DFT results

ordered Mg0.25Zn0.75Se0.75Te0.25 in #38, ε_biax = +3% in the (001) plane; HSE06; calculated Eg (direct): 2.152 eV
tellurium dioxide (TeO2) in #135; HLE16; calculated Eg (direct): 3.909 eV [expt.: TeO2 (alpha-TeO2 (paratellurite), P41212): smallest direct gap = 3.79 eV (powder, diffuse reflectance spectroscopy)]
Pb3O4 in Pbam, +0.75% biaxial strain in the (100) plane; PBEsol; calculated Eg (direct): 1.549 eV
In4SeS3 in Cm, -0.5% biaxial strain in the (100) plane; r2SCAN50; calculated Eg (direct): 3.807 eV
carbon ditelluride (CTe2) in #72; HSE06+D3(BJ) (remark: doubtful: the gap is so narrow that the bands may be crossed or inverted); calculated Eg (direct): 0.024 eV
Ca2SiF8 in #12; DD-PBE0; calculated Eg (direct): 13.15 eV
AgTaCl6 in R-3, at 1.5 GPa; HISS; calculated Eg (direct): 3.732 eV
Sr2P2O7 in C2/m; r²SCAN; calculated Eg (direct): 5.825 eV